crystal & symmetry & case & functional & cell volume per atom [Å³ per atom] & measured \\
\hline
rhombohedral Cr3Mo3Ge2 (chromium molybdenum germanide) & R32 & m/n superlattice, m = 1, n = 1 & DFT (PBEsol) & 13.3 & - \\
ScInTe2 & R3m & - & SG4 & 28.7 & - \\
cubic UCo4Sn intermetallic & F-43m & - & OFR2 & 13.4 & - \\
orthorhombic dicobalt carbide & Pnnm & - & PET-OMat-S (machine-learned potential) & 9.1 & volume 9.38 Å³/atom (diffraction) \\
tetragonal Ga2Se2Te & I4_1md & - & r2SCAN meta-GGA & 29.1 & volume 28.26 Å³/atom (diffraction) \\
Ca2LiCdGa6 & P-4m2 & 2 + 2 superlattice & PET-MAD-S 1.6 (machine-learned potential) & 20.1 & - \\
tetragonal MgCoPtIn intermetallic & P4/mmm & m/n superlattice, m = 2, n = 2 & MACE-MPA-0 (machine-learned potential) & 15.8 & - \\
NiAs-type titanium monoselenide & - & - & PET-OMat-S (machine-learned potential) & 17.2 & volume 17.06 Å³/atom (diffraction) \\